GaAl$_{2}$P$_{3}$ (space group Imm2), +2% biaxial strain in the (001) plane / RS-DDH / calculated smallest valence-to-conduction band gap at the same k-point 2.598 eV
CaV$_{2}$O$_{6}$ (space group C2/m), +1% uniaxial strain along [001] / r2SCAN meta-GGA / length of lattice vector b 3.628 Å / cell parameter along the c axis 7.203 Å / volumetric mass density 3.083 g/cm3 / nearest-neighbor distance averaged over all atoms 1.775 Å / minimum distance from O to its nearest neighbors 1.621 Å / largest O–ligand distance in the first coordination shell 1.992 Å [observed: CaV2O6 (C2/m): a = 10.049, b = 3.671, c = 7.033 Å (powder XRD, on the paper's own axes)]
LaPdZnGa$_{2}$ (space group F222) / r2SCAN meta-GGA / a-axis length 6.172 Å / length of lattice vector b 6.213 Å / cell parameter along the c axis 10.23 Å / volumetric mass density 7.624 g/cm3 / nearest-neighbor distance averaged over all atoms 2.692 Å / mean Zn–neighbor distance (4 nearest neighbors) 2.545 Å
AsSBr (space group P-1) / DFT-LDA / calculated energy band gap 1.10 eV [observed: AsSBr (phase not stated): optical gap 2.67 eV (absorption edge)]
HfNiCuIn (space group F-43m) / HSE06 hybrid DFT (remark: without LO-TO splitting) / maximum zone-center phonon frequency (no LO-TO splitting) 178 cm⁻¹
RhIn (space group R-3m) / r2SCAN meta-GGA / density of states N(E) averaged over approximately E$_{F}$ ± 0.4 eV 0.485 states/eV per atom
CrSn$_{2}$ (space group P6$_{2}$22) / PBEsol+DMFT (remark: not the ground state) / maximum long-time d-shell magnetic moment in the paramagnetic phase 4.186 μ_B / largest instantaneous d-shell moment m$_{inst}$ 4.297 μ_B
YInS$_{3}$ (space group Cmc2$_{1}$) / r²SCAN+D3(BJ) (remark: without LO-TO splitting) / maximum zone-center phonon frequency (no LO-TO splitting) 363 cm⁻¹
ZrVC (space group I-42d) / r²SCAN+SOC / cell volume per atom 14.0 A^3/atom
CsAuCaTe$_{2}$ (space group Cmme) / DFT (PBEsol) / average electron effective mass 0.54 m0
ordered BeS$_{0.5}$Se$_{0.5}$ (space group P-4m2), at 2 GPa / r2SCAN meta-GGA / a-axis length 3.525 Å / cell parameter along the c axis 4.981 Å / volumetric mass density 3.462 g/cm3 / nearest-neighbor distance averaged over all atoms 2.139 Å / minimum distance from Be to its nearest neighbors 2.120 Å / largest Be–ligand distance in the first coordination shell 2.198 Å
Li$_{2}$LaBiS$_{4}$ (space group P2/m) / DFT-LDA / cell volume per atom 20.8 A^3/atom
FePd$_{2}$Pt (space group Fmmm) / HSE06 hybrid DFT / net spin moment 1.09 μB/atom
Sn$_{2}$GeSiO$_{8}$ (space group C2/m) / AM05 / directionally averaged hole effective mass (harmonic mean) 1.378 m0
NbCo$_{3}$Al$_{2}$ (space group P4/mmm) / DFT (PBEsol) / cell volume per atom 12.0 A^3/atom
GeSc2STe3 (space group R3m), +1% biaxial strain in the (0001) plane, other dimensions held / r²SCAN+rVV10 / wavenumber of the lowest-lying optical phonon at the Brillouin zone centre (negative if imaginary) 34.21 cm⁻¹
Cd2In2O5 (space group R3m) / HSE06 hybrid DFT / calculated smallest valence-to-conduction band gap at the same k-point 1.604 eV / directionally averaged hole effective mass (harmonic mean) 1.911 m0
K$_{2}$Na$_{2}$GeO$_{4}$ (space group C2/m) / r²SCAN50 / calculated energy band gap 5.25 eV
Sn3Ge3Se2Te4 (space group Cm), at 6 GPa / r²SCAN+rVV10 / cell volume per atom 25.0 A^3/atom
Na$_{3}$BiS$_{4}$ (space group I-43m), on the lattice of Na3SbS4 / DFT (PBEsol) / calculated smallest valence-to-conduction band gap at the same k-point 0.583 eV
HfSn$_{2}$SiO$_{8}$ (space group Cmm2) / DD-PBE0 / calculated smallest valence-to-conduction band gap at the same k-point 4.361 eV
NbP$_{2}$ (space group C2/m), +2.4% uniaxial strain along [010] / r²SCAN+rVV10 / strain energy 6.768 meV/atom / σ$_{uniaxial}$ (tensile > 0) 5.365 GPa
HfAuIn (space group F-43m) / DFT (PBEsol) / average electron effective mass 0.30 m0
hexagonal InFeO3 (space group P63/mmc), at 3 GPa / DFT (PBEsol) (remark: not the ground state; doubtful; without LO-TO splitting) / maximum zone-center phonon frequency (no LO-TO splitting) 688 cm⁻¹
CsKO2 (space group C2/c) / r²SCANh / calculated energy band gap 3.32 eV
YZrAs$_{2}$ (space group R-3m) / PET-OMAD-S (machine-learned potential) / wavenumber of the lowest-lying optical phonon at the Brillouin zone centre (negative if imaginary) 142.7 cm⁻¹
K$_{3}$P (space group P6$_{3}$/mmc), +2.4% biaxial strain in the (0001) plane / r2SCAN meta-GGA / calculated smallest valence-to-conduction band gap at the same k-point 0.598 eV
ordered MoGe$_{0.5}$Si$_{1.5}$ (space group P4/mmm) / optB88-vdW / density of states N(E) averaged over approximately E$_{F}$ ± 0.4 eV 0.148 states/eV per atom
LaAuAs (space group P63/mmc) / PET-MAD-S 1.6 (machine-learned potential) / cell volume per atom 23.9 A^3/atom
Mn2OsSi (space group Pmmm) / MACE-MPA-0 (machine-learned potential) / wavenumber of the lowest-lying optical phonon at the Brillouin zone centre (negative if imaginary) 50.46 cm⁻¹
ZnAgCu (space group P3m1) / HSEsol+SOC / density of states N(E) averaged over approximately E$_{F}$ ± 0.2 eV 0.219 states/eV per atom / ⟨v$_{F}$⟩ 13.45 10⁵ m/s
Hf2Ti3Ir (space group R-3m) / r²SCAN+rVV10 / calculated energy band gap 0.00 eV